Computed values

Experiment gives In0.5Ga1.5O3 (alloy, monoclinic beta-Ga2O3 type (dominant), C2/m) a band gap of 4.55 eV (film). Calculations on InGa3O6 (Cm) with GGA-PBEsol yield a theoretical lowest direct bandgap of 1.173 eV.
Calculations on Ag3Cu3N2 (P-4m2) (+0.75% uniaxial strain along [110]) with PET-OMat-S (machine-learned potential) yield a mean atomic volume of 17.0 Å³/atom.
With PBE+D3(BJ), we obtain for HfZrS4 (P2/m) a lowest optical phonon frequency at Γ (imaginary shown as negative) of 63.58 1/cm.
Calculations on LiCuTa2O6 (R3) with r²SCAN (remark: doubtful: it includes the strain energy of another functional's geometry) yield a formation energy from the elements of -2.57 eV/atom.
With GGA-PBE, we obtain for GeSi11 (Pmm2) a theoretical Eg of 0.57 eV.
Calculations on HfTi3N4 (Cmmm) with GGA-PBEsol yield a theoretical Eg of 0.00 eV.
Calculations on AlSbP2Cl2 (P2/m) with LAK yield a DOS within ~0.2 eV of EF of 0.210 states/eV per atom.
When HfO2 (phase not stated) is measured, the smallest direct gap is 5.9 eV. Calculations on HfO2 (Pa-3) with HSE yield a theoretical lowest direct bandgap of 5.979 eV.
With PBE+D3, we obtain for SnGe3O8 (Cmmm) (-1.2% uniaxial strain along [010]) an effective mass of electrons of 0.21 m_0.
Calculations on AlBiFe2O6 (R3) (+0.75% uniaxial strain along [0001]) with SCAN yield a net magnetization of 0.00 μB per atom.
Calculations on Na4AsBr (I4/mmm) with vdW-DF-C09 yield a lowest optical phonon frequency at Γ (imaginary shown as negative) of 53.05 1/cm.
Calculations on ZrSi2O6 (C222) with LAK yield an effective mass of electrons of 0.57 m_0.
In the lab, PbI2 (P-3m1) shows a band gap of 2.55 eV. With MS2, we obtain for PbI2 (P42/mnm) a theoretical Eg of 2.03 eV.
Calculations on SrIn2 (P63/mmc) with GGA-PBE yield a mean atomic volume of 30.6 Å³/atom.
Calculations on Mg4In2SbAs (P4/mmm) with LAK yield a theoretical Eg of 0.00 eV.
With HSE06@PBE, we obtain for LaLuAl2O6 (I-42m) a theoretical Eg of 5.64 eV.